Calculated properties

Calculations on AuAg2Sn intermetallic in P-6m2, No. 187 with r²SCAN yield a bulk modulus of 85 GPa.
Calculations on BaPd in Cmcm with GGA-PBEsol yield a bulk modulus of 35 GPa.
With LDA, we obtain for Cd2BeSe3 (cadmium beryllium selenide) in I-4m2, No. 119 a bulk modulus of 65 GPa.
With PET-OMat-S (machine-learned potential), we obtain for LiNi2Ge (lithium nickel germanide) in Fm-3m, No. 225 (lattice parameters set to LiNi2Sn values) a bulk modulus of 54 GPa.
With GGA-PBEsol, we obtain for layered LiRhO2 (+0.8% [11-20] uniaxial strain) a bulk modulus of 129 GPa.
With r²SCAN, we obtain for PdAgSnSb (palladium silver tin antimonide) in P3m1, No. 156 a bulk modulus of 78 GPa.
With GGA-PBEsol, we obtain for Cu3AgBr4 (copper silver bromide) in Pm-3m, No. 221 a bulk modulus of 62 GPa.
With GGA-PBEsol, we obtain for ScAlN2 (scandium aluminum nitride) in P3m1, No. 156 a bulk modulus of 162 GPa.
With GGA-PBEsol, we obtain for wurtzite ZnS (wurtzite starting geometry) a bulk modulus of 79 GPa. In the lab, ZnS (P63mc) shows a bulk modulus of 76.4 GPa (single crystal).
Calculations on hexagonal NiSe in P63/mmc with r²SCAN yield a bulk modulus of 125 GPa.
Calculations on LaAuSb2 in P4/nmm with PET-OMAD-S (machine-learned potential) yield a bulk modulus of 69 GPa.
With r²SCAN, we obtain for Ca3GeP in Pm-3m a bulk modulus of 38 GPa.
With PET-OMAD-S (machine-learned potential), we obtain for C1 N2 Nb1 Zr2 in P3m1, No. 156 a bulk modulus of 247 GPa.
With SevenNet-0 (machine-learned potential), we obtain for C2 Si1 W1 in P-4m2, No. 115 a bulk modulus of 238 GPa.
Calculations on rock salt RbI in Fm-3m, No. 225 with LDA yield a bulk modulus of 15 GPa. In experiments on it, the bulk modulus is 10.6 GPa (300 K).
Calculations on Al1 B2 P3 in Imm2, No. 44 with GGA-PBEsol yield a bulk modulus of 131 GPa.
With GGA-PBEsol, we obtain for antifluorite Li2Se a bulk modulus of 35 GPa.
With PET-OMAD-S (machine-learned potential), we obtain for YRu2Si2 in Fmmm a bulk modulus of 147 GPa.
With GGA-PBE, we obtain for bcc Nb a bulk modulus of 171 GPa. In experiments on it, the bulk modulus is 169 GPa (bcc).
Calculations on rock salt KI (pressure: 3 GPa) with PET-OMAD-S (machine-learned potential) yield a bulk modulus of 27 GPa. When KI (Fm-3m) at ambient pressure is measured, the bulk modulus is 11.51 GPa (295 K, isothermal).
With GGA-PBEsol, we obtain for MgGeN2 in R3m a bulk modulus of 138 GPa.
Calculations on In2AlP3 (indium aluminum phosphide) in Imm2, No. 44 with GGA-PBEsol yield a bulk modulus of 73 GPa.
With GGA-PBEsol, we obtain for Al2 P1 Sb1 in P-4m2, No. 115 a bulk modulus of 67 GPa.
Calculations on Li2MgTl in Fm-3m with PET-OMAD-S (machine-learned potential) yield a bulk modulus of 31 GPa.
Calculations on TiSiO4 in F-43m with GGA-PBEsol yield a bulk modulus of 116 GPa.
Calculations on CuAu-ordered Ga2PAs in P-4m2, No. 115 with GGA-PBEsol yield a bulk modulus of 78 GPa.
With PET-OMAD-S (machine-learned potential), we obtain for SnSi3 (tin silicide) in P3m1, No. 156 a bulk modulus of 71 GPa.
Calculations on antifluorite Na2Se with GGA-PBEsol yield a bulk modulus of 25 GPa.
With r²SCAN, we obtain for ScS in P63/mmc a bulk modulus of 104 GPa.
Calculations on YScAlN3 (yttrium scandium aluminum nitride) in P3m1, No. 156 ((0001) in-plane biaxial strain of -1%) with GGA-PBEsol yield a bulk modulus of 216 GPa.
With GGA-PBEsol, we obtain for zinc-blende BeS in F-43m (+1% uniaxial strain along [110]) a bulk modulus of 96 GPa. Measurements on unstrained BeS (F-43m) find a bulk modulus of 105 GPa.
With GGA-PBE, we obtain for SrZn2As2 (strontium zinc arsenide) in P-3m1, No. 164 (lattice parameters set to SrZn2Sb2 values) a bulk modulus of 20 GPa.